Computed values

## Al3GaIn2N6 (Cm), +1.5% [100]/[010] shear strain
PBEsol results
calculated minimum direct band gap: 1.619 eV

## Bi2Nb3Sc3 (Amm2), under 2 GPa pressure
PBE results
calculated E_gap: 0.0 eV

## cubic perovskite PbSnO3 (Pm-3m)
revPBE results
electron effective mass m*: 0.23 m0

## AuAg (Pm-3m)
PBE results
enthalpy of formation: 0.0 eV/atom
lab value: Ag0.5Au0.5 (alloy, Fm-3m): formation enthalpy -0.95 kcal/mol, or -0.0412 eV/atom (solid solution)

## InZr2B (P63/mmc), +1.5% [11-20]/[1-100] shear strain
LDA results
electronic density of states near the Fermi level (within about 0.2 eV): 0.736 states/eV per atom
ΔE vs. the undeformed cell: 0.827 meV atom⁻¹
shear stress σs: 0.910 GPa

## CaS (Fm-3m), keeping the SrS lattice
HSE06@PBE results
calculated minimum direct band gap: 4.096 eV
lab value: unstrained CaS (NaCl structure, Fm-3m): smallest direct gap 5.34 eV (2 K, at X)

## Sn2SiGeSe8, sheet, +2.4% biaxial strain in its plane
HSE06 results
ionization energy: 6.5 eV

## Sc3BSn (Pm-3m), on the lattice of Sc3BPb
PBE results
polycrystalline longitudinal sound velocity: 6.217 km/s
transverse sound velocity vt of the polycrystalline aggregate: 3.928 km/s
elastic Debye temperature θD: 469.3 K

## MoSb (Pm-3m)
PBE results
elastic stiffness coefficient c44: 82.22 GPa
isotropic Poisson ratio (VRH): 0.275
polycrystalline longitudinal sound velocity: 5.285 km/s
transverse sound velocity vt of the polycrystalline aggregate: 2.944 km/s
elastic Debye temperature θD: 370.1 K

## CdAg (Pm-3m)
PBE results
remark: without LO-TO splitting
highest optical phonon frequency at Γ: 121 cm-1

## La2YLuO6 (Pm)
PBEsol results
enthalpy of formation: -3.7 eV/atom

## FeMnSSe, ultrathin sheet
PBEsol results
remark: doubtful
calculated E_gap: 0.0 eV

## L10 PtNi (P4/mmm), ferromagnetic configuration
r2SCAN results
enthalpy of formation: -0.1 eV/atom
lab value: Pt0.5Ni0.5 (alloy, Fm-3m): formation enthalpy -9.264 kJ/mol (298 K, solid solution, from solid Pt and Ni)

## fcc Co
PBE results
electronic density of states near the Fermi level (within about 0.2 eV): 1.178 states/eV per atom
Fermi-surface average of vF: 3.730 10⁵ m/s
spin polarization near the Fermi level: -73.53 %
maximum atom-resolved spin moment: 1.738 Bohr magnetons
lab value: Co (cubic close-packed (fcc), nanocrystalline, Fm-3m): ordered moment 1.8 μB (film, 21.6 nm, for Co, 300 K, SQUID magnetometry)

## MoWS2Se2, ultrathin sheet
PW91 results
directionally averaged hole effective mass (harmonic mean): 0.516 m0

## InSc4N5 (I4/m)
MACE-MPA-0 (machine-learned potential) results
compression modulus: 184 GPa

## ReMo3S8 (Imm2), (010)-plane biaxial strain: -1.5%
GFN1-xTB (tight binding) results
remark: doubtful: it relaxed to a cell whose proportions differ from the given one's by over 8%
calculated E_gap: 0.0 eV

## Ga2Sr3O5Cl2 (I4/mmm), keeping the Ca3Ga2O5Cl2 lattice
r2SCAN+D3(BJ) results
calculated minimum direct band gap: 3.804 eV

## ZrSe3, ultrathin sheet
optB86b-vdW results
calculated E_gap: 0.3 eV

## WTiO5 (Pmn21)
r2SCAN results
unit-cell parameter a: 3.792 Å
b-axis length: 3.873 Å
c lattice constant: 12.58 Å
mass density: 5.604 g/cm3
avg. NN distance rNN: 1.810 Å
minimum distance from Ti to its nearest neighbors: 1.704 Å

## Hf2Ge3O10 (C2/m)
PBEsol results
electron effective mass m*: 0.35 m0

## EuTe (Fm-3m)
PBEsol results
Fermi-surface average of vF: 1.567 10⁵ m/s
maximum atom-resolved spin moment: 6.598 Bohr magnetons
lab value: ordered moment 6.94 μB (NaCl type, for Eu, extrapolated to 0 K)

## PdCoMn (I4mm)
PBEsol results
average volume per atom: 13 Å³/atom

## Mg7SiN6 (Ibam), (001)-plane biaxial strain: +0.8%
MACE-MPA-0+D3(BJ) (machine-learned potential) results
average volume per atom: 11 Å³/atom